Calculated properties

With GGA-PBE, we obtain for orthorhombic W<sub>2</sub>MoS<sub>6</sub>O<sub>3</sub> in Cmmm, orthorhombic a N(E) within ~0.4 eV of E<sub>F</sub> of 0.337 states/eV per atom.
With r²SCAN, we obtain for TiMoS2Se2 in P-6m2 a N(E) within ~0.4 eV of E<sub>F</sub> of 0.347 states/eV per atom.
With WC, we obtain for W substituting for Ta in AlB2-type TaB2 in P6/mmm (1 in 8) a N(E) within ~0.4 eV of E<sub>F</sub> of 0.318 states/eV per atom.
Calculations on Mn at the Ti position (Mn<sub>Ti</sub>) in trigonal TiTaTe<sub>4</sub> in P-3m1, trigonal (1 in 4) with rev-vdW-DF2 yield a N(E) within ~0.4 eV of E<sub>F</sub> of 0.592 states/eV per atom, a spin polarization near E<sub>F</sub> of -2.21 %, a net μ<sub>spin</sub> per cell of 2.306 Bohr magnetons and a largest local spin magnetic moment μ<sub>spin</sub> of 2.759 Bohr magnetons.
With GGA-PBE, we obtain for a neutral Hf vacancy (V<sub>Hf</sub>) (next to 3 C and 3 N) in trigonal Hf<sub>3</sub>CN<sub>2</sub> in P-3m1, trigonal (24-atom cell) a N(E) within ~0.4 eV of E<sub>F</sub> of 0.163 states/eV per atom.
With GGA-PBE, we obtain for Si at the As position (Si<sub>As</sub>) in ThCr2Si2-type BaRu<sub>2</sub>As<sub>2</sub> (10% Si) a N(E) within ~0.4 eV of E<sub>F</sub> of 0.386 states/eV per atom.
Calculations on rhombohedral LaIr<sub>3</sub> in R-3m, rhombohedral with WC yield a N(E) within ~0.4 eV of E<sub>F</sub> of 0.897 states/eV per atom.
Calculations on tetragonal LiMnAs in P4/nmm, tetragonal with GGA-PBEsol (remark: not the ground state) yield a N(E) within ~0.4 eV of E<sub>F</sub> of 0.621 states/eV per atom, a spin polarization near E<sub>F</sub> of -26.37 % and a largest local spin magnetic moment μ<sub>spin</sub> of 1.677 Bohr magnetons. In the lab, LiMnAs (tetragonal, antiferromagnetic, P4/nmm) shows an ordered moment of 3.72 μB (for Mn, 1.6 K, neutron powder diffraction).
With LDA, we obtain for As at the S position (As<sub>S</sub>) in hexagonal VMoS<sub>2</sub>Te<sub>2</sub> in P-6m2, hexagonal (25% As) (remark: doubtful) a N(E) within ~0.4 eV of E<sub>F</sub> of 0.654 states/eV per atom and a spin polarization near E<sub>F</sub> of -1.23 %.
Calculations on Al substituting for Si (8-fold site) in Ru5GeSi4 in R-3m (25% Al) with WC yield a N(E) within ~0.4 eV of E<sub>F</sub> of 0.208 states/eV per atom.
With GGA-PBEsol, we obtain for AuCa3N in Pm-3m, cubic a N(E) within ~0.4 eV of E<sub>F</sub> of 0.515 states/eV per atom.
Calculations on Sr2TiMoO6 in I4/m with LDA yield a N(E) within ~0.4 eV of E<sub>F</sub> of 0.305 states/eV per atom.
Calculations on rhombohedral ordered Hf<sub>0.5</sub>Zr<sub>0.5</sub>N in R-3m, rhombohedral with r²SCAN yield a N(E) within ~0.4 eV of E<sub>F</sub> of 0.307 states/eV per atom.
Calculations on a 2D slab of ZrTiSe<sub>2</sub>Te<sub>2</sub> with GGA-PBE yield a N(E) within ~0.4 eV of E<sub>F</sub> of 0.334 states/eV per atom.
Calculations on a neutral Si vacancy (V<sub>Si</sub>) (site 3 of 7) in orthorhombic Ta<sub>2</sub>W<sub>2</sub>GeSi<sub>7</sub> in Imm2, orthorhombic (24-atom cell) with GGA-PBE yield a N(E) within ~0.4 eV of E<sub>F</sub> of 0.375 states/eV per atom.
Calculations on tetragonal SrCo<sub>2</sub>As<sub>2</sub> in I4/mmm, tetragonal with GGA-PBE yield a N(E) within ~0.4 eV of E<sub>F</sub> of 0.734 states/eV per atom, a spin polarization near E<sub>F</sub> of 15.92 % and a largest local spin magnetic moment μ<sub>spin</sub> of 0.508 Bohr magnetons.
With r2SCAN+D3(BJ), we obtain for a neutral Li antisite on the Pd site (Li<sub>Pd</sub>) in Heusler LiPd<sub>2</sub>Ge in Fm-3m, cubic (32-atom cell) (remark: doubtful: the average over energy may be far from the value at the Fermi level itself, and can even change the other way) a N(E) within ~0.4 eV of E<sub>F</sub> of 0.369 states/eV per atom.
Calculations on NbAsBr in Cm with LDA (remark: doubtful: the cells may differ in a second way, such as a distortion that only some of them made, so their differences needn't come from the stated change) yield a N(E) within ~0.4 eV of E<sub>F</sub> of 0.592 states/eV per atom.
Calculations on Zn substituting for Si (site 5 of 5) in Co3Ni2Si10 in C2/m (1 in 30) with GGA-PBEsol yield a N(E) within ~0.4 eV of E<sub>F</sub> of 0.247 states/eV per atom.
With GGA-PBEsol, we obtain for hexagonal Hf<sub>5</sub>GaSn<sub>3</sub> in P6<sub>3</sub>/mcm, hexagonal a N(E) within ~0.4 eV of E<sub>F</sub> of 0.551 states/eV per atom.
With GGA-PBEsol, we obtain for Mn at the Ni position (Mn<sub>Ni</sub>) in tetragonal MgNi<sub>2</sub>O<sub>4</sub> in I4<sub>1</sub>/a, tetragonal (12.5% Mn) a N(E) within ~0.4 eV of E<sub>F</sub> of 0.389 states/eV per atom, a spin polarization near E<sub>F</sub> of 72.63 %, a net μ<sub>spin</sub> per cell of 11 Bohr magnetons and a largest local spin magnetic moment μ<sub>spin</sub> of 2.725 Bohr magnetons.
Calculations on rock-salt SiC in Fm-3m with WC (remark: doubtful) yield a N(E) within ~0.4 eV of E<sub>F</sub> of 0.137 states/eV per atom.
Calculations on Ge at the Ga position (Ge<sub>Ga</sub>) in trigonal In<sub>2</sub>GaTe<sub>2</sub>Se in P3m1, trigonal (1 in 4) with GGA-PBEsol yield a N(E) within ~0.4 eV of E<sub>F</sub> of 0.407 states/eV per atom.
With GGA-PBE, we obtain for a neutral H interstitial in In2AlP2Sb in I4mm (30-atom cell) a N(E) within ~0.4 eV of E<sub>F</sub> of 0.250 states/eV per atom.